Computed values

With HSEsol, we obtain for a (11-20)-oriented ordered Mg0.5Cd0.5Se surface [P3m1, trigonal] (slab thickness = 8.6 Å) a calculated Eg of 2.90 eV. With LDA, we obtain for O2 Si1 [Pna2_1, orthorhombic] a calculated Eg of 5.74 eV. In the lab, O2 Si1 (phase not stated) shows a band gap of 8.8 eV (approximate value). With PBEsol, we obtain for Cu2 La1 Sn2 [P4/nmm, tetragonal] a calculated Eg of 0.00 eV. With PBE0@PBE, we obtain for the (001) surface of YNbO4 [P2/c] (5.3 Å film) a calculated Eg of 6.82 eV. When bulk YNbO4 (C2/c) is measured, the optical gap is 4.3 eV (luminescence excitation spectrum). Calculations on a (111)-oriented antifluorite Li2Se surface (slab thickness = 6.9 Å) with r2SCAN yield a calculated Eg of 3.80 eV. Calculations on Hg2 Mg1 S4 Te4 Zn5 [P1, triclinic] with HSEsol yield a calculated Eg of 0.72 eV. Calculations on ordered Mg0.5Zn0.5O [Pmc2_1, orthorhombic] with r2SCAN+rVV10 yield a calculated Eg of 2.62 eV. In experiments on Mg0.5Zn0.5O (alloy, P63mc), the band gap is 4.5 eV (film). With PBE, we obtain for a free-standing 2D crystal of In3 S1 Te2 a calculated Eg of 1.12 eV. Calculations on a (010)-oriented Na2 O4 Sn1 Zn1 surface [C2/m, monoclinic] (slab thickness = 6.3 Å) with PBEsol yield a calculated Eg of 1.28 eV. Calculations on cubic CsSnBr3 [Pm-3m, cubic] with PBEsol yield a calculated Eg of 0.19 eV. With PBEsol, we obtain for a (001) thin film of C1 Ti1 (around 13 Å in thickness) a calculated Eg of 0.00 eV. Calculations on clinoenstatite-type MgGeO3 with HSE06@PBE yield a calculated Eg of 4.32 eV. In the lab, MgGeO3 (Pbca) shows an optical gap of 5.68 eV (polycrystal, 295 K, diffuse reflectance). With LDA, we obtain for a (11-20)-oriented Al1 Ti1 surface [P-6m2, hexagonal] (slab thickness = 7.2 Å) a calculated Eg of 0.00 eV. Experiment gives bulk Al1 Ti1 (P4/mmm) a band gap of 0 eV (metallic, no gap). With PBE+D3, we obtain for the (010) surface of AgInSn [Amm2] (8.7 Å film) a calculated Eg of 0.00 eV. With r2SCAN, we obtain for Br5 Cl1 K2 W1 [I4mm, tetragonal] a calculated Eg of 0.00 eV. With AM05, we obtain for alpha-CsSO2F a calculated Eg of 4.59 eV. Calculations on a (010) thin film of Si1 Zr1 (thickness ≈ 10 Å, Pt substituted for the outermost Zr) with HSE06 yield a calculated Eg of 0.00 eV. Calculations on a free-standing 2D crystal of Br2 Ge1 La2 [R-3m, rhombohedral] (1 layer thick) with PBE0@PBE yield a calculated Eg of 1.39 eV. Calculations on a (11-20)-oriented alpha-GeTe surface (slab thickness = 12.5 Å) with SCAN yield a calculated Eg of 0.58 eV. As measured, bulk GeTe (R3m) has an optical gap of 0.5 eV. With rev-vdW-DF2, we obtain for a free-standing 2D crystal of Bi4 Ge1 Sn1 Te8 [C2/m, monoclinic] (1 layer thick) a calculated Eg of 0.69 eV. With HSE06, we obtain for a (101) thin film of Ge1 O2 (around 7 Å in thickness) a calculated Eg of 4.11 eV. With PBE, we obtain for Au1 Li3 S2 [Ibam, orthorhombic] a calculated Eg of 2.00 eV. With PBE, we obtain for a sheet of HfS2 a calculated Eg of 1.31 eV. With r2SCAN, we obtain for Al4 S2 Se1 Te1 [Pm, monoclinic] a calculated Eg of 1.93 eV. Calculations on a (010)-oriented Ge1 Si1 Ti1 surface [Fdd2, orthorhombic] (slab thickness = 4.3 Å) with rev-vdW-DF2 yield a calculated Eg of 0.00 eV. Calculations on Pt6LiPd3 [Pm] with PBEsol yield a calculated Eg of 0.00 eV. Calculations on Na2 Nb1 O6 Ta1 [P4/m, tetragonal] with HSE06@PBE yield a calculated Eg of 3.76 eV. With PBEsol, we obtain for a (110)-oriented Cu2 Sc1 Zr1 surface [P4/mmm, tetragonal] (slab thickness = 4.5 Å) a calculated Eg of 0.00 eV. With HSE06, we obtain for ordered Ga0.75Al0.25N [Pm, monoclinic] a calculated Eg of 3.76 eV. When Ga0.75Al0.25N (alloy, amorphous) is measured, the optical gap is 4.1 eV (film, from transmission cutoff near 300 nm, UV-visible transmission). Calculations on a (010)-oriented ordered Sn0.5Ge0.5Te surface [Cm, monoclinic] (slab thickness = 4.3 Å) with LAK yield a calculated Eg of 0.52 eV. Calculations on Ge4 O16 Si2 Sn1 Zr1 [Cm, monoclinic] with r2SCAN yield a calculated Eg of 2.85 eV. Calculations on Lu1 N3 Sc2 [P-3m1, trigonal] with PBE yield a calculated Eg of 0.00 eV.